1. InZnLa2 (#25): r2SCAN meta-GGA density of states N(E) averaged over approximately E_F ± 0.2 eV 0.782 states/eV per atom, Fermi velocity averaged over the Fermi surface 2.746 10⁵ m/s, Drude plasma energy ħω_p averaged over directions 2.623 eV, product of resistivity and electron mean free path, averaged over directions 23.00 10⁻¹⁶ Ω m²
2. GeSi3 (#122), -3% uniaxial strain along [100]: MACE-MPA-0 (machine-learned potential) (remark: without LO-TO splitting) top zone-centre optical mode 411 1/cm [measured: Si0.75Ge0.25 (diamond-type random alloy, Fd-3m): highest zone-centre phonon = 502 cm⁻¹ (film, 300 K, Raman scattering)]
3. Li2H4O2BrI (#25), +1% uniaxial strain along [001], other dimensions held: DFT (PBEsol) lowest zone-center optical phonon frequency (negative if imaginary) 43.17 1/cm, ε_∞ (isotropic average) 3.273, mean long-wavelength refractive index 1.809
4. normal spinel magnesium aluminum oxide: r2SCAN meta-GGA volume 9 Å³/atom [measured: volume = 9.42 Å³/atom (diffraction)]
5. Pb6SiO8 (#216): DFT (PBEsol) ε_∞ (isotropic average) 5.296, mean long-wavelength refractive index 2.301, birefringence Δn (n_e − n_o) 0.000
6. Cd2K2OSe2 (#12), -3% biaxial strain in the (010) plane: evGW@r2SCAN calculated band gap 2.9 eV
7. Ga2ZnHf (#123): HSE06 hybrid DFT C13 62.75 GPa, C33 220.0 GPa, C44 63.13 GPa, Poisson's ratio (Voigt–Reuss–Hill average) 0.239, isotropic aggregate V_P 4.580 km s⁻¹, isotropic aggregate V_S 2.681 km s⁻¹
8. Hf2S3Se (#6): r2SCAN+D3(BJ)-ATM volume 23 Å³/atom
9. Ta2Si3C5 (#156), -1.5% uniaxial strain along [0001]: HSE06 hybrid DFT volume 12 Å³/atom
10. TaBa2ScO6 (#38): MS1 E_f -3.3 eV atom⁻¹
11. CaMgPt2Al (I-4m2): DFT (PBEsol) (remark: without LO-TO splitting) top zone-centre optical mode 339 1/cm
12. Cd4S2SeTe (#82): DFT-LDA bulk modulus K 57 GPa
13. PbCoRuO6 (#149): MACE-MPA-0 (machine-learned potential) C44 27.84 GPa, Poisson's ratio (Voigt–Reuss–Hill average) 0.300, isotropic aggregate V_P 4.160 km s⁻¹, isotropic aggregate V_S 2.222 km s⁻¹, θ_D from elastic constants 316.1 K
14. AgYCaTe3 (#63): PET-OMAD-S+D3(BJ) (machine-learned potential) (remark: without LO-TO splitting) top zone-centre optical mode 186 1/cm
15. YNa2AsO4 (#10): HSE06 hybrid DFT isotropic aggregate V_S 3.624 km s⁻¹, θ_D from elastic constants 510.4 K
16. AlZn2NaS4 (#121): r2SCAN meta-GGA low-frequency dielectric constant 8
17. Ba4CaS5 (I4/mmm): r2SCAN meta-GGA volumetric mass density 3.965 g/cc, ⟨d_NN⟩ 3.047 Å, cell parameter a 4.473 Å, cell length c 31.38 Å, average nearest-neighbor distance at the 6-coordinate S site 3.155 Å
18. Rb2TeO2F4 (#87): r2SCAN meta-GGA E_f -2.2 eV atom⁻¹
19. Ta2TiMo9 (Immm): DFT-LDA (remark: doubtful: it includes the strain energy of another functional's geometry) E_f -0.1 eV atom⁻¹
20. RhRuCa2Ge2 (#115): DFT (PBEsol) volume 20 Å³/atom
21. In4CuIr (#123): r2SCAN+rVV10 volume 21 Å³/atom
22. Nb2Ge3 (I4/mmm): r2SCAN+SOC volume 16 Å³/atom
23. AlIn4N5 (#160): LAK calculated lowest direct bandgap 0.634 eV
24. InSc2N3 (#164), -1.2% biaxial strain in the (0001) plane: r2SCAN meta-GGA cell parameter a 3.201 Å, cell length c 7.884 Å, volumetric mass density 5.857 g/cc, ⟨d_NN⟩ 2.252 Å, smallest first-neighbour distance of scandium 2.236 Å, maximum distance from Sc to its first-shell neighbors 2.263 Å
25. GaBrI2 (#2), at 2 GPa: HSE06+D3 (remark: without LO-TO splitting) top zone-centre optical mode 302 1/cm
26. plumbic chloride (#15), at 1.5 GPa: DD-r2SCANH calculated lowest direct bandgap 3.727 eV
27. TiSi2C3 (#156): WC (remark: doubtful) conduction-band effective mass 0.97 mₑ
28. SnPb7Se8 (#225): r2SCAN meta-GGA volume 29 Å³/atom
29. W10MoNb (#2): HSE06 hybrid DFT volume 16 Å³/atom
30. NaRbO (#166): r2SCAN meta-GGA (remark: doubtful) hole effective mass (harmonic mean over directions) 8.329 mₑ
31. GaCdInF6 (#149), +2.4% biaxial strain in the (0001) plane: evGW0@r2SCAN calculated band gap 5.6 eV
32. Zn2MgS2Se (#119): DFT (PBEsol) C13 56.01 GPa, C33 88.06 GPa, C44 35.67 GPa, Poisson's ratio (Voigt–Reuss–Hill average) 0.328, isotropic aggregate V_P 5.133 km s⁻¹, isotropic aggregate V_S 2.598 km s⁻¹